Computed values

[BLYP] orthorhombic MoMn5Ir2 intermetallic [Amm2], ε_biax = -1.6% in the (010) plane: calculated band gap = 0.0 eV
[LDA] hexagonal HfIrSi (hafnium iridium silicide) [P-62m]: calculated band gap = 0.0 eV [experiment: HfIrSi (C37 (Co2Si type), Pnma): band gap 0 eV (a metal, no gap)]
[revPBE] tetragonal CaBaTi2O6 (calcium barium titanium oxide) [P4/mmm]: calculated band gap = 1.8 eV
[GW (G₀W₀@PBE)] SnCO4 [I-4], -1.2% biaxial strain in the (001) plane: calculated band gap = 4.6 eV
[PBE] InGaN2 [I-42d]: calculated band gap = 0.3 eV [experiment: In0.5Ga0.5N (alloy, wurtzite, P63mc): band gap 1.75 eV (film, 295 K, optical absorption)]
[PBE0@PBE] Cd4Si3GeN8 [P1]: calculated band gap = 3.3 eV
[HSE06] tetragonal water [P4_2nm], +3.6% [001] uniaxial strain, lateral dimensions fixed: calculated band gap = 7.5 eV [experiment: unstrained H2O (ice, P63/mmc): optical gap 7.4 eV (ultraviolet absorption edge)]
[LDA] tetragonal SSeSn3Te [I4mm], in the unit cell of Ge3SSeTe: calculated band gap = 0.0 eV
[B3LYP] tetragonal Sr2TiSnO6 (strontium titanium tin oxide) [I4/m], in the unit cell of Sr2HfSnO6: calculated band gap = 4.1 eV
[TPSS] monoclinic GePdPt3Si3 [Pm]: calculated band gap = 0.0 eV
[TPSS] orthorhombic MnCoPt2Ni4 intermetallic [Pmm2]: calculated band gap = 0.0 eV
[LDA] cadmium selenide, 2D sheet: calculated band gap = 1.3 eV